{"compound": "cubic perovskite BaTiO3", "method": "rigid-ion Morse (force field)", "volume [Å³ per atom]": 12.8, "experiment": "volume 12.87 Å³/atom (diffraction)"}
{"compound": "trigonal B2AlAsSb2", "space_group": "P3m1, trigonal", "system": "neutral Al-site vacancy (V_Al), 24-atom cell", "method": "DFT-PBEsol", "mean outward shift of the defect site's first shell of neighbours [Å]": -0.243, "largest shift of a host atom [Å]": 0.303}
{"compound": "Ti2Ga", "space_group": "P63/mmc", "system": "(10-10) surface, 3.9 Å film", "method": "DFT-PBEsol", "density of states within about 0.2 eV of the Fermi level [states/eV per atom]": 2.070}
{"compound": "sphalerite-type CdTe", "system": "(110)-oriented surface, 11.4 Å film", "method": "DFT-r2SCAN", "calculated smallest direct gap [eV]": 1.804, "experiment": "bulk CdTe (cubic, F-43m): band gap 1.45 eV"}
{"compound": "alpha-quartz SiO2", "system": "(0001)-oriented surface, 7.3 Å film", "method": "WC", "calculated smallest direct gap [eV]": 3.951, "experiment": "bulk SiO2 (P42/mnm): optical gap 8.75 eV (single crystal, 290 K, optical absorption threshold)"}
{"compound": "monoclinic Pt3NiSiGe3", "space_group": "Pm, monoclinic", "system": "Pd at the Pt position (Pd_Pt) (next to 4 Ge, 4 Pt and 2 Si), 16.7% Pd", "method": "DFT-PBEsol", "lattice constant a [Å]": 5.547, "lattice constant b [Å]": 3.611, "lattice constant c [Å]": 6.027, "mean distance from the doped site to its 10 nearest neighbours [Å]": 2.700, "change in volume per atom [%]": -0.289}
{"compound": "trigonal HgZn2Te3", "space_group": "P3m1, trigonal", "method": "HSE06@PBE", "calculated smallest direct gap [eV]": 1.105}
{"compound": "HgZnSSe", "space_group": "P3m1", "method": "DFT-HSE06", "calculated band gap [eV]": 1.14}